First-principles data

compound & space group & system & theory & remark & result & observed \\
\hline
BaZn2AlGe & I4mm & (100) surface, 11.1 Å film & MACE-MPA-0 (machine-learned potential) & - & surface energy γ 0.7 J m-2 & - \\
SrCaIn2Al2Te8 & P422 & - & DFT-HSE06 & - & lattice parameter a 8.287 Å; lattice parameter c 7.029 Å; mass density 4.926 g/cm³; mean distance to the closest neighbouring atom 2.778 Å; average distance from Te to its 2 nearest neighbors 2.725 Å & - \\
IrF4 & Fdd2 & - & DFT-r2SCAN & - & volume per atom 13 Å3/atom & - \\
Mg3Al & Fmmm & - & PET-MAD-S 1.6 (machine-learned potential) & - & volume per atom 21 Å3/atom & - \\
KTl$_2$TaSe$_4$ & I$\bar{4}$2m & substitutional Cd on the Tl site, 12.5% Cd substitution & DFT-r2SCAN & doubtful & calculated widest gap in the density of states around E$_F$ 1.205 eV & - \\
VNiGa(11$\bar{2}$0) surface & P$\bar{6}$m2 & 4.1 Å thick & DFT-PBEsol & - & surface energy γ 2.0 J m-2 & - \\
AsNbO$_4$ & P$\bar{1}$ & - & r2SCAN+D3(BJ) & - & volume per atom 14 Å3/atom & - \\
SrZnGa(010) surface & Imm2 & 11.3 Å thick & HISS & - & calculated E$_{gap}$ 0.0 eV & - \\
MgHgZn$_2$Te$_4$ & P3m1 & - & PET-OMat-S+D3(BJ) (machine-learned potential) & - & lowest zone-centre optic mode frequency (negative when imaginary) 21.95 cm⁻¹ & - \\
Mg$_2$Cd$_3$Se$_3$Te$_2$(11$\bar{2}$0) surface & R3m & 8.8 Å thick & DFT-HSE06 & - & surface energy γ 0.3 J m-2 & - \\
Mg$_3$RhPd$_2$Ga$_3$ & P$\bar{6}$2m & - & AM05 & - & mean density of states in a window of roughly ±0.4 eV centred on E$_F$ 0.416 states/eV per atom & - \\
SrMg$_6$In$_6$ & C2/m & - & r2SCAN+D3(BJ) & - & mean density of states in a window of roughly ±0.4 eV centred on E$_F$ 0.348 states/eV per atom & - \\
In$_3$Ga$_3$PSb$_5$ & Cm & substitutional Hg on the In site (next to 1 P and 3 Sb), 1 out of 9 & optB88-vdW & doubtful: it includes the strain energy of another functional's geometry & substitution energy E$_{sub}$ 0.8 eV & - \\
MgLaPd$_2$Zn & I$\bar{4}$m2 & - & PET-OMat-S (machine-learned potential) & - & lowest zone-centre optic mode frequency (negative when imaginary) 79.47 cm⁻¹ & - \\
Cd$_2$Hg$_2$STe$_3$ & Pmm2 & neutral Cu interstitial, 32-atom cell, chemical potentials of the pure elements & DFT-r2SCAN & - & formation enthalpy 1.5 eV & - \\
lakargiite (calcium zirconate) & - & (001) facet, 8.3 Å thick & MS1 & - & calculated minimum direct energy gap 4.267 eV & - \\
MnPdNi$_4$ & P4mm & - & MACE-MPA-0 (machine-learned potential) & - & B$_0$ 166 GPa & - \\
Pt$_2$SSe$_3$ & P2$_1$/m & two-dimensional (2D) nanosheet, thickness of 2 layers & HSE06+D3(BJ) & - & calculated E$_{gap}$ 1.1 eV & - \\
Li$_2$MnSnSe$_4$ & I$\bar{4}$ & neutral missing Sn atom, 32-atom supercell & DFT-HSE06 & - & calculated widest gap in the density of states around E$_F$ 0.822 eV; calculated energy gap between occupied and unoccupied states 0.470 eV; total magnetization of the cell 0.000 Bohr magnetons; maximum atom-resolved spin moment 4.348 Bohr magnetons & undoped Li2MnSnSe4 (orthorhombic): band gap 2.03 eV \\
Ag$_4$CuAl$_3$ & P2/m & - & DFT-r2SCAN & - & mean density of states in a window of roughly ±0.4 eV centred on E$_F$ 0.244 states/eV per atom & - \\
La$_2$Pd$_3$TiGe$_4$ & C222 & substitutional Pt on the Pd site (5-fold site), 1 out of 9 & DFT-r2SCAN & - & substitution energy E$_{sub}$ -0.5 eV & - \\
MgZr$_3$N & Cmcm & substitutional Mo on the Zr site (15-fold site), 1 out of 18 & DFT-r2SCAN & - & mean density of states in a window of roughly ±0.4 eV centred on E$_F$ 0.599 states/eV per atom & - \\
K$_2$CoS$_2$ & Ibam & substitutional Sr on the K site, 1 out of 12 & r2SCAN+rVV10 & not the ground state; doubtful: it includes the strain energy of another functional's geometry & substitution energy E$_{sub}$ -1.2 eV & - \\
benitoite-type BaSi$_4$O$_9$ & - & substitutional Ni on the Si site (6-fold site), 1 out of 8 & DFT-PBEsol & - & substitution energy E$_{sub}$ 7.2 eV & - \\
TiHf2TaSe8 & C2/m & - & rev-vdW-DF2 & - & mean density of states in a window of roughly ±0.4 eV centred on E$_F$ 0.362 states/eV per atom & - \\
barium zinc oxysulfide(100) surface & Pca2$_1$ & 9.4 Å thick & DFT-HSE06 & - & VBM depth below vacuum 4.9 eV & - \\
Ba2PdCuP2 & P-6m2 & - & DFT-r2SCAN & - & lattice parameter a 4.201 Å; lattice parameter c 9.382 Å; mass density 5.866 g/cm³; mean distance to the closest neighbouring atom 2.741 Å; min. internuclear distance 2.425 Å & - \\
Rb$_4$BeP$_2$ & - & thin film exposing the (11$\bar{2}$0) face, ~9 Å thick, indexed on the ordered crystal's axes & DFT-PBEsol & - & electron affinity 2.2 eV & - \\
Ta$_6$W$_5$Mo(010) surface & Immm & 6.8 Å thick & EAM (force field) & - & surface energy γ 2.2 J m-2 & - \\
CaFeNiAs2 & I-4m2 & - & DFT-r2SCAN & not the ground state & net magnetic moment μ 0.5 μ_B/atom & CaFeNiAs2 (alloy, I4/mmm): saturation moment per atom 0.04 μB (1.8 K, SQUID magnetization isotherm) \\
Nb$_2$VPd$_9$ & P4/mmm & neutral vanadium antisite on the Nb site, 24-atom supercell & DFT-r2SCAN & doubtful & mean density of states in a window of roughly ±0.4 eV centred on E$_F$ 0.541 states/eV per atom; near-E$_F$ spin polarization 56.58 % & - \\
Co$_2$Ni$_3$Cu & P$\bar{3}$m1 & - & DFT-r2SCAN & - & formation energy per atom 0.0 eV per atom & - \\